DFT results

Crystal, Space group, Theory, Remark, Cell volume per atom [Å^3/atom], observed
ZnCoTe2O6, P21/c, PBEsol, -, 11.7, -
monoclinic Au2 Br4 K1 Rb5, C2/m, MACE-MPA-0 (machine-learned potential), -, 41.6, -
Pd2Au8InSn, P-1, PBEsol, -, 17.2, -
hexagonal Hf1 O6 Zr5, P-62m, HSE06, -, 12.7, -
Cs2TlSb, Imm2, r2SCAN, -, 45.9, -
tetragonal Au1 Co2 Zr2, P4/mbm, r2SCAN, -, 16.0, -
triclinic Ca1 F12 Sb2, P-1, LDA, -, 13.2, -
Sc2ZrCo3, P4/mmm, r2SCAN, -, 15.9, -
tetragonal Au1 Nb1 Zr2, P4/mmm, r2SCAN+SOC, -, 19.9, -
monoclinic As6 La1 Y5, C2/m, PBEsol, -, 24.6, -
tetragonal Al2 Co3 Mn1, P4/mmm, r2SCAN, -, 11.5, -
monoclinic Ge1 Pt4 Si3 Ta4, Cm, PBEsol, -, 15.4, -
hexagonal B6 Nb2 Y1, P6/mmm, r2SCAN, -, 10.0, -
monoclinic Bi1 F16 Fe2 Sb3, Cm, r2SCAN, -, 14.7, -
hexagonal Ir1 Si1 Ti1, P-62m, r2SCAN, -, 14.5, -
rhombohedral copper scandium oxide, -, HSE06, -, 12.8, volume = 12.75 Å³/atom (diffraction)
Ni4InAuZn2, Cmmm, r2SCAN, -, 13.1, -
tetragonal Pd8 Ru1, I4/mmm, vdW-DF2, "doubtful: the cells may be in different spin or electronic states, so their differences needn't come from the stated change", 16.9, -
triclinic Mo1 V6, P-1, PBEsol, -, 13.3, -
orthorhombic Al3 Ni3 Pt1 Ru1, Amm2, MACE-MPA-0 (machine-learned potential), -, 12.8, -
TiCo3, I4/mmm, r2SCAN, doubtful, 11.8, TiCo3 (Pm-3m): volume = 11.80 Å³/atom (diffraction)
rhombohedral Au1 Bi2 Sb1, R-3m, PBEsol, -, 27.7, -
tetragonal Ge1 Hg1 Te4 Tl2, I-42m, PBEsol, -, 30.2, "volume = 30.85 Å³/atom (175 K, diffraction)"
tetragonal Au2 Cu1 Ta1, P4mm, PET-OMAD-S (machine-learned potential), -, 15.6, -